Simulation summary

PBEsol predicts that PaCuGe (P63/mmc) has a density of 11.02 g/cm³ and a states at Fermi level of 0.59 per eV per atom.

r²SCAN+U+rVV10 gives monoclinic Mn2O(PO4) (C2/c, No. 15) a volume of 11.4 Å³/atom.

r²SCAN+U predicts that KCuMn2O6 (Cmcm) has a volume of 13.7 Å³/atom.

r²SCAN+rVV10 predicts that rhombohedral KLi4BiI2 (R3m, No. 160) has a volume of 30.5 Å³/atom.

r²SCAN+U predicts that Cs3Co2F9 (P1) has a theoretical least direct gap of 2.34 eV.

AFQMC on cohesion (with the RPA's size correction) predicts that hexagonal KZnAs (P-6m2, No. 187) has a cohesive energy by AFQMC of 2.29 eV per atom and a share of the cohesive energy that comes from correlation of 52 %.

r2SCAN gives CuMn2S3 (Cmc21) a density of 3.78 g/cm³, a cohesive energy of 4.01 eV/atom and a states at Fermi level of 0.447 per eV per atom.

r²SCAN+U predicts that NaFeCrO5 (C2/c) has a density of 3.57 g/cm³ and an energy above competing phases of 41 meV/atom.

r²SCAN+D4 predicts that N2IO6Br (P1) has a magnetic moment of 0.00 μB/atom.

HSE06 predicts that rhombohedral CsBe2(BO3)F2 (R32, No. 155) has a theoretical band gap of 7.82 eV. When CsBe2(BO3)F2 (R32) is measured, the optical gap is 8.23 eV (UV absorption edge).

PBE gives orthorhombic LiMnCrS4 (Imma, No. 74) a density of 3.21 g/cm³, a cohesive energy of 3.94 eV/atom and a states at Fermi level of 0.04 per eV per atom.

r2SCAN predicts that KI (Pm-3m) has a magnetic moment of 0.00 μB/atom.

r²SCAN+U predicts that monoclinic Li3V6O13 (Cm, No. 8) has a density of 3.78 g/cm³ and an energy above competing phases of 75 meV/atom.

HSE06 gives orthorhombic Fe3VO6 (Pna21, No. 33) a formation energy of -1.99 eV/atom.

r²SCAN+U predicts that Na2UF6 (P-31m) has a theoretical band gap of 2.25 eV.

G0W0 from r²SCAN gives HeAlF3 (Pm-3m) a theoretical excess of the least direct gap over the band gap by G0W0, before the exciton of 0.88 eV.